DFT results

HSEsol gives SrBe2P2 in I4/mcm a calculated band gap of 1.5 eV. PBE predicts that LaU2Te6 in Immm has a calculated band gap of 0.0 eV. HSE06 gives LiBiAc2I6 in Cm a calculated band gap of 1.1 eV. DD-r2SCANH with spin-orbit coupling predicts that LiRhS2 in P-3m1 has a calculated band gap of 1.7 eV. HSE06 predicts that Na2O2 in Immm has a calculated band gap of 3.9 eV. r2SCAN gives NaClO4 in I-42m a calculated band gap of 6.5 eV. r2SCAN+rVV10 predicts that CsZn2Sb2 in I4/mmm has a calculated band gap of 0.0 eV. HSEsol predicts that BaSrI4 in P212121 has a calculated band gap of 4.8 eV. r2SCAN+U predicts that MnVO3F in Cc has a calculated band gap of 0.8 eV. PBE predicts that Ag2PdO4 in P42/mmc (no spin) has a calculated band gap of 0.0 eV. HSE06 gives CaGaSiH in P3m1 a calculated band gap of 0.7 eV. r2SCAN+rVV10 predicts that LiCuAs in P4/nmm (no spin) has a calculated band gap of 0.0 eV. PBE predicts that BaNdV2O6 in P4/mmm (remark: 4f levels left out) has a calculated band gap of 0.0 eV. When Li2BaSnS4 (I-42m) is measured, the band gap is 3.07 eV (tetragonal). HSE06 gives Li2BaSnS4 in I-42m a calculated band gap of 3.5 eV. HSE06 predicts that Cs3NaAu4 in Pmmn has a calculated band gap of 0.8 eV. HSE06 gives Sm3AuO6 in P-1 (remark: 4f levels left out) a calculated band gap of 3.6 eV. HSE06 gives delafossite LuAgO2 in R-3m a calculated band gap of 3.5 eV. DD-r2SCANH with spin-orbit coupling gives Sr2CaF6 in I4/mmm a calculated band gap of 12.4 eV. r2SCAN gives WFe3Co2Al4 in P4/nmm a calculated band gap of 0.0 eV. r2SCAN predicts that ScMnFeGe in F-43m has a calculated band gap of 0.0 eV. HSE06 predicts that CdSbO3 in R3 has a calculated band gap of 2.2 eV. Measurements on BPS4 (alloy, Ibam) find a band gap of 3.3 eV (UV-vis-NIR spectroscopy). HSE06 predicts that BPS4 in I222 has a calculated band gap of 3.5 eV. PBE gives ZrFe6Sn6 in P6/mmm a calculated band gap of 0.0 eV. HSE06 predicts that Sr3Cr2W2O12 in R3m has a calculated band gap of 2.8 eV. r2SCAN predicts that Zn3VSiN5 in P2_1 has a calculated band gap of 1.9 eV. r2SCAN0 predicts that BaCO3 in R3m has a calculated band gap of 7.5 eV. r2SCAN predicts that Zr2BI in P6_3/mmc (NM calculation) has a calculated band gap of 0.0 eV. HSE06 predicts that TlHg2SbTe4 in C2 has a calculated band gap of 0.5 eV. PBE gives Cs3K2NaSb2 in P3m1 a calculated band gap of 0.2 eV. DD-r2SCANH predicts that MgBeSiO4 in I-4 has a calculated band gap of 9.4 eV. GW (G0W0 from r2SCAN) predicts that K3As7 in R3m (start: r²SCAN) has a calculated band gap of 1.9 eV. HSE06 predicts that BaSrRhH5 in P4/nmm has a calculated band gap of 0.9 eV.